We ran PET-OMAD-S (machine-learned potential) on a sheet of HfPtS2Te2 (Pm) (1 layer) (remark: doubtful: it includes the strain energy of another functional's geometry) and found that its energy of formation is -0.7 eV per atom. We ran r²SCAN on bridgmanite (MgSiO3) (Pnma) (remark: doubtful: it includes the strain energy of another functional's geometry) and found that its energy of formation is -2.9 eV per atom. Experiment gives it a formation enthalpy of -1445.1 kJ/mol (perovskite, 298.15 K). When Ta3Nb3Fe7 (R3m) is calculated with SevenNet-l3i5 (machine-learned potential), the energy of formation is -0.2 eV per atom. When monoclinic Na<sub>3</sub>In<sub>2</sub>CoO<sub>6</sub> (C2/m, no. 12) is calculated with GGA-PBEsol, the energy of formation is -1.6 eV per atom. We ran rSCAN on monoclinic Cs<sub>2</sub>BiSbO<sub>4</sub> (C2, no. 5) (remark: doubtful: it includes the strain energy of another functional's geometry) and found that its energy of formation is -1.6 eV per atom. When ZrTiO4 (I-4m2) is calculated with GGA-PBE (remark: doubtful: it includes the strain energy of another functional's geometry), the energy of formation is -3.2 eV per atom. Experimentally, ZrTiO4 (alloy, Pbcn) has a formation enthalpy of -2024 kJ/mol (298 K, oxide-melt solution calorimetry). When orthorhombic HfNb<sub>2</sub>MnP<sub>2</sub> (Pmn2<sub>1</sub>, no. 31) is calculated with RPBE (remark: doubtful: it includes the strain energy of another functional's geometry), the energy of formation is -0.7 eV per atom. We ran PET-OMat-S (machine-learned potential) on monoclinic Nb<sub>2</sub>W<sub>2</sub>S<sub>5</sub>TeSe<sub>2</sub> (Pm, no. 6) (remark: doubtful: it includes the strain energy of another functional's geometry) and found that its energy of formation is -0.8 eV per atom. When rhombohedral YSc<sub>2</sub>InN<sub>4</sub> (R-3m, no. 166) is calculated with r²SCAN (remark: doubtful: it includes the strain energy of another functional's geometry), the energy of formation is -1.6 eV per atom. When VMnP (P4/nmm) is calculated with GGA-PBE, the energy of formation is -0.7 eV per atom. We ran GGA-PBE on rhombohedral MgAg (R-3m, no. 166) (remark: doubtful: it includes the strain energy of another functional's geometry) and found that its energy of formation is -0.1 eV per atom. In experiments on MgAg (B2, Pm-3m), the formation enthalpy is -37.6 kJ/mol, or -0.195 eV/atom. When a free-standing 2D crystal of monoclinic ZrSnSe<sub>2</sub>S<sub>2</sub> (P2/m, no. 10) (1 layer) is calculated with MACE-MPA-0 (machine-learned potential) (remark: doubtful: it includes the strain energy of another functional's geometry), the energy of formation is -0.8 eV per atom. When Li2TeO4 (Cmcm) is calculated with GGA-PBEsol, the energy of formation is -1.5 eV per atom. When hexagonal ordered Sn<sub>1.5</sub>Ge<sub>1.5</sub>N<sub>4</sub> (P-6, no. 174) is calculated with r²SCAN, the energy of formation is 0.1 eV per atom. When cubic ordered GaSb<sub>0.75</sub>P<sub>0.25</sub> (P-43m, no. 215) is calculated with revPBE+D3(BJ) (remark: doubtful: it includes the strain energy of another functional's geometry), the energy of formation is -0.1 eV per atom. When tetragonal KLaZrTiO<sub>6</sub> (I-4, no. 82) is calculated with MACE-MPA-0 (machine-learned potential), the energy of formation is -3.2 eV per atom.